Computed values

* MgCdHg3ZnTe6 (P1): PBEsol calculated electronic band gap 0.2 eV
* CaBe2Ge2-type LaIr2Si2 (1 0 0), 4.2 Å film: PBEsol calculated electronic band gap 0.0 eV [experiment: bulk LaIr2Si2 (P4/nmm): band gap 0 eV (a metal, no gap)]
* hexagonal-diamond Ge (10-10), 6.9 Å film, hydrogen-capped: HSE06 calculated electronic band gap 1.6 eV
* GaAlPSb (11-20) (#156), 12.3 Å film: PBEsol calculated electronic band gap 0.7 eV
* La4AsN3 (#221): RPBE calculated electronic band gap 0.0 eV
* In2O3 (1 0 0) (#12), 5.8 Å film: PBEsol calculated electronic band gap 0.8 eV [experiment: bulk In2O3 (Ia-3): band gap 2.62 eV (single crystal, indirect forbidden transition, optical absorption)]
* PtNiGe2 (1 0 0) (#31), 7.2 Å film: PBEsol calculated electronic band gap 0.0 eV
* 4H-NbSe2, freestanding sheet, 4 layers: PBE+D3(BJ) calculated electronic band gap 0.0 eV [experiment: bulk NbSe2 (P-6m2): band gap 0 eV (a metal, no gap)]
* Sb4SSe3Te2 (#8): GLLB-SC calculated electronic band gap 0.8 eV
* ordered Al0.5Ga0.5As (#123): PBEsol calculated electronic band gap 0.0 eV
* Hf2N2ClBr (#160), freestanding sheet, 1 layer: LDA calculated electronic band gap 2.2 eV
* RhPtAl2 (P4/mmm), (110) surface, 8.8 Å film: r²SCAN calculated electronic band gap 0.0 eV
* rutile GeO2 (0 0 1) (#136), 7.2 Å film: PBEsol+D3(BJ) calculated electronic band gap 0.6 eV [experiment: bulk GeO2 (rutile, P42/mnm): band gap 4.68 eV (10 K, optical absorption)]
* GeSi2N4 (0 1 0) (#11), 7.5 Å film: PBE0@PBE calculated electronic band gap 2.9 eV
* CoCu2, thin film exposing the (0001) face, about 13 Å thick ({111} on the underlying cubic axes): rVV10 calculated electronic band gap 0.0 eV
* TaNbCN (R-3m): r²SCAN calculated electronic band gap 0.0 eV
* PbSnS2 (Amm2), (010) surface, 4.1 Å film: r²SCAN calculated electronic band gap 1.7 eV [experiment: bulk PbSnS2 (Pnma): optical gap 1.05 eV]
* HfTiZr2O8 (#2): r²SCAN calculated electronic band gap 3.1 eV
* LaAl3, (0001) film, about 9 Å thick: PBE+D3(BJ) calculated electronic band gap 0.0 eV
* KHgSb (11-20) (#194), 7.2 Å film: PBEsol calculated electronic band gap 0.2 eV [experiment: KHgSb (P63/mmc): band gap 0.2 eV (roughly, an indirect gap, at 10 K, by angle-resolved photoemission, on a single crystal)]
* ferroelectric orthorhombic ZrO2: HSE06@PBE calculated electronic band gap 5.9 eV [experiment: ZrO2 (phase not stated): band gap 5.8 eV (gate oxide)]
* zinc-blende CdTe (1 1 0) (#216), 6.9 Å film: PBE0@PBE calculated electronic band gap 2.9 eV [experiment: bulk CdTe (sphalerite, F-43m): band gap 1.5 eV (at Γ)]
* graphite (C) (#194), freestanding sheet, 5 layers: rVV10 calculated electronic band gap 0.0 eV [experiment: C (P63/mmc): band gap 0.0 eV (film, 1 layer, electrical transport in field-effect transistors)]
* TiAl3O6 (#146): PBE calculated electronic band gap 0.0 eV
* L12 NbCo3 (Pm-3m), (111) surface, 6.2 Å film: vdW-DF-cx calculated electronic band gap 0.0 eV
* Te (#5): r²SCAN (remark: doubtful: the gap is so narrow that the bands may be crossed or inverted) calculated electronic band gap 0.1 eV [experiment: Te (trigonal, P3121): band gap 0.32 eV (quoted from earlier literature)]
* Si2CGe (11-20) (#156), 6.8 Å film: LDA (remark: doubtful: the gap is so narrow that the bands may be crossed or inverted) calculated electronic band gap 0.1 eV
* TiAu4 (I4/m), (110) surface, 9.1 Å film: PBE calculated electronic band gap 0.0 eV
* Pb2AlTaO6 (#225): HSE06@PBE calculated electronic band gap 3.7 eV
* MgSn5O6 (Pm): HSE06@PBE calculated electronic band gap 1.1 eV
* TiSiC2 (#156): PW91 calculated electronic band gap 1.1 eV
* ordered PbSe0.2Te0.8 (#12): PBE calculated electronic band gap 0.7 eV